{"compound": "Sr₂ZrSnO₆", "space_group": "P4/m, no. 83", "system": "biaxially strained by -0.5% in the (110) plane", "method": "HSE06@PBE", "computed band gap [eV]": 5.25}
{"compound": "cubic BaF2", "space_group": "Fm-3m", "expt.": "band gap 11.0 eV (cubic fluorite)", "method": "GW (G0W0 from PBE)", "computed band gap [eV]": 9.42}
{"compound": "BaNb₃O₆", "space_group": "R3m, no. 160", "system": "+1% strain applied along the [0001] axis", "method": "PBEsol", "computed band gap [eV]": 0.00}
{"compound": "chalcopyrite cadmium germanium arsenide", "space_group": "I4̄2d, no. 122", "system": "under biaxial strain of +1.5% in the (001) plane, other dimensions fixed", "expt.": "unstrained CdGeAs2 (I-42d): band gap 0.53 eV", "method": "HSE06", "computed band gap [eV]": 0.00}